{"compound": "UHf2B6", "space_group": "P6/mmm, No. 191", "method": "DFT (PBE)", "E_form [eV/atom]": -0.88}
{"compound": "LuAlO3", "space_group": "R-3", "method": "DFT (PBEsol)", "magnetic moment [μB/atom]": 0.00}
{"compound": "LaNi2P2", "space_group": "I4/mmm, No. 139", "method": "r2SCAN meta-GGA", "compression modulus [GPa]": 102}
{"compound": "NaI4Br5", "space_group": "I-4, No. 82", "method": "DFT (PBE)", "mass density [g/cc]": 2.23, "energy relative to the most stable decomposition products [meV per atom]": 48, "cohesive energy [eV/atom]": 1.66}
{"compound": "hafnium tetrafluoride", "space_group": "Cmcm, No. 63", "method": "r2SCAN meta-GGA", "magnetic moment [μB/atom]": 0.00}
{"compound": "Gd2NHCl2", "space_group": "P-4m2, No. 115", "method": "DFT (PBE)", "E_form [eV/atom]": -1.74}
{"compound": "Tc2MnB3", "space_group": "Cmcm, No. 63", "method": "r2SCAN meta-GGA", "maximum atomic magnetic moment μ_max [μ_B]": 2.72, "saturation magnetization [T]": 0.00, "magnitude of the spin polarisation P at the Fermi energy [%]": 0.0, "energetic preference for ferromagnetism over the lowest-lying alternative ordering [meV per magnetic atom]": -40}
{"compound": "RbCr5Se8", "space_group": "P2/m, No. 10", "method": "r2SCAN meta-GGA", "remark": "the magnetic order is undecided", "maximum atomic magnetic moment μ_max [μ_B]": 3.00, "saturation magnetization [T]": 0.53, "energetic preference for ferromagnetism over the lowest-lying alternative ordering [meV per magnetic atom]": 0.0}
{"compound": "RbNaZrF6", "space_group": "Pnma, No. 62", "method": "a learned potential, on a structure that the potential relaxed and DFT didn't", "MLIP-relaxed volume (no DFT relaxation) [Å³/atom]": 17.71, "MLIP formation energy (MLIP-relaxed structure, no DFT relaxation) [eV/atom]": -3.617, "MLIP energy above competing phases (MLIP-relaxed structure, no DFT relaxation) [meV per atom]": 18}
{"compound": "K2PtP2", "space_group": "Cmcm, No. 63", "method": "HSE06 hybrid DFT", "computed band gap E_g [eV]": 1.18}
{"compound": "copper(II) chloride", "space_group": "C2/c, No. 15", "method": "r²SCAN+D4", "maximum atomic magnetic moment μ_max [μ_B]": 0.57, "saturation magnetization [T]": 0.00, "energetic preference for ferromagnetism over the lowest-lying alternative ordering [meV per magnetic atom]": -2, "measured": "CuCl2 (C2/m): ordered moment 0.5 μB (for Cu, at 2 K, by neutron diffraction, on a powder)"}
{"compound": "MnTc2N3", "space_group": "P4/mmm", "method": "r2SCAN meta-GGA", "maximum atomic magnetic moment μ_max [μ_B]": 2.83, "saturation magnetization [T]": 0.00, "magnitude of the spin polarisation P at the Fermi energy [%]": 0.0, "energetic preference for ferromagnetism over the lowest-lying alternative ordering [meV per magnetic atom]": -9}
{"compound": "CrSCl", "space_group": "Pmmn", "method": "HSE06 hybrid DFT", "computed band gap E_g [eV]": 1.88}
{"compound": "vanadium phosphorus triselenide", "space_group": "C2/m, No. 12", "method": "r2SCAN meta-GGA", "computed band gap E_g [eV]": 1.24}
{"compound": "Ba4BeHgAs4", "space_group": "C2/m, No. 12", "method": "r²SCAN+rVV10", "V/N [Å³/atom]": 34.5}
{"compound": "SrCaF4", "space_group": "Pnma, No. 62", "method": "r2SCAN meta-GGA", "E_form [eV/atom]": -4.19}
{"compound": "double perovskite Sr2CrOsO6", "space_group": "R-3, No. 148", "method": "r²SCAN+rVV10", "E_form [eV/atom]": -2.49}
{"compound": "pseudo-scheelite cesium perrhenate", "method": "r2SCAN meta-GGA", "V/N [Å³/atom]": 20.6}
{"compound": "LiThFeH5", "space_group": "P-4m2, No. 115", "method": "r2SCAN meta-GGA", "V/N [Å³/atom]": 9.8}
{"compound": "cadmium sulfate", "space_group": "P6_222, No. 180", "method": "r2SCAN meta-GGA", "magnetic moment [μB/atom]": 0.00}
{"compound": "Cs2ZnSn4", "space_group": "P2/c, No. 13", "method": "DFT (PBE)", "mass density [g/cc]": 4.03, "energy relative to the most stable decomposition products [meV per atom]": 20, "cohesive energy [eV/atom]": 2.38}
{"compound": "CoFeVO4", "space_group": "Imma", "method": "r²SCAN+U", "maximum atomic magnetic moment μ_max [μ_B]": 3.72, "saturation magnetization [T]": 0.00, "energetic preference for ferromagnetism over the lowest-lying alternative ordering [meV per magnetic atom]": -150}
{"compound": "(AsBr3)2(As4O4S2)", "space_group": "C2, No. 5", "method": "r²SCAN+D4", "V/N [Å³/atom]": 29.2}
{"compound": "LN-type zinc metatitanate", "method": "DFT (PBE)", "V/N [Å³/atom]": 10.6}